DFT results

Formula; Space group; Case; measured; Method; Remark; Result
orthorhombic lanthanum gallate; Pnma, #62; Ti incorporated on the La sublattice, 1 in 8; -; WC; doubtful: it includes the strain energy of another functional's geometry; substitution energy 4.06 eV
SnSb3Te6; Cm; sheet, 2 layers; -; r²SCAN+SOC; -; work function 4.87 eV
SnAsSe3; R3m, #160; 2D sheet, 1 layer; -; N12; -; work function 4.77 eV
Sn2TiO4; P42/mbc; -; band gap = 1.5 eV (powder, surface photovoltage spectroscopy); DD-r²SCANH; -; "theoretical widest gap near the Fermi level 2.305 eV; theoretical gap between filled and empty levels 2.305 eV"
VMoN; P4/nmm, #129; (100) slab, 5.8 Å film; -; vdW-DF2; -; density of states within about 0.2 eV of the Fermi level 0.790 states/eV per atom
AgCuTeO; P4/nmm, #129; (100) slab, 11.3 Å film; -; OFR2; -; work function 4.87 eV
Ru4Rh3; P63/m, #176; (0001) slab, 4.3 Å film; -; PBEsol+DMFT; -; "largest lasting moment of a d shell in the paramagnet 0.209 μB; largest instantaneous moment of a d shell 1.653 μB; mass enhancement of the quasiparticles 1.290"
β1-Cu3Al; -; Ti incorporated on the Al sublattice, 1 in 8; -; PBEsol; -; density of states within about 0.4 eV of the Fermi level 0.384 states/eV per atom
BaSr3O4; Pm-3m, #221; -; -; r²SCAN; -; "theoretical widest gap near the Fermi level 2.932 eV; theoretical gap between filled and empty levels 2.932 eV"
Ca2LaAlN; P4/mmm, #123; neutral antisite La on the Al sublattice, 30-atom cell, from the pure elements; -; SevenNet-l3i5 (machine-learned potential); -; formation energy 1.86 eV
B20 NiSi; P213; Be substituting for Si, 12.5% Be; -; r²SCAN; -; density of states within about 0.4 eV of the Fermi level 0.255 states/eV per atom
Te2Se; -; sheet; -; r²SCAN; doubtful; ionization energy 5.90 eV
Mn3SnC; Pm-3m, #221; P incorporated on the C sublattice, 1 in 8; -; MACE-MPA-0 (machine-learned potential); -; substitution energy 0.31 eV
Fe3Ir8; C2/m; (100) surface, 12.2 Å film; -; r²SCAN; doubtful: it includes the strain energy of another functional's geometry; surface energy 3.08 J/m2
YBiO3; R-3; -; -; HSE06; -; volume 15.5 Å³/atom
Sr2ZnGeN; P21/m, #11; (010) slab, 7.5 Å film; -; HSE06; doubtful: it includes the strain energy of another functional's geometry; surface energy 0.91 J/m2